LiTiPtGa (P-43m, no. 215) by WC -> volume 14.3 Å³ per atom
MgCd2SnO4 (Imm2, no. 44), at 20 GPa by DFT-PBEsol -> volume 11.7 Å³ per atom
RhCu2Al4 (Cmmm) by DFT (LDA) -> volume 13.9 Å³ per atom
Li2CdSiSe4 (I-42m, no. 121) by SevenNet-0 (machine-learned potential) -> volume 24.8 Å³ per atom
ZrTiSiGe (Pmmm) by revTPSS -> volume 16.6 Å³ per atom
GeSe (P63/mmc), at 1 GPa by DFT-PBEsol -> volume 21.5 Å³ per atom; vs measured: GeSe (Pnma) at ambient pressure: volume 22.57 Å³/atom (diffraction)
Ta2W6NbCr (Amm2, no. 38) by DFT-r2SCAN -> volume 16.0 Å³ per atom
BaAl2Ti2O8 (P-3, no. 147) by SevenNet-l3i5 (machine-learned potential) -> volume 16.9 Å³ per atom
Y2Zn17 (R-3m), -1.2% biaxial strain in the (0001) plane by DFT-r2SCAN -> volume 15.2 Å³ per atom; vs measured: unstrained Y2Zn17 (R-3m): volume 16.07 Å³/atom (diffraction)
MgBe3Ge4P8 (C2, no. 5), -0.75% biaxial strain in the (001) plane by PET-OMat-S (machine-learned potential) -> volume 18.7 Å³ per atom
Co3N (P6322) by DFT-PBEsol -> volume 9.2 Å³ per atom
C2As4O4Se3 (C2/c, no. 15) by SevenNet-0+D3(BJ) (machine-learned potential) -> volume 19.8 Å³ per atom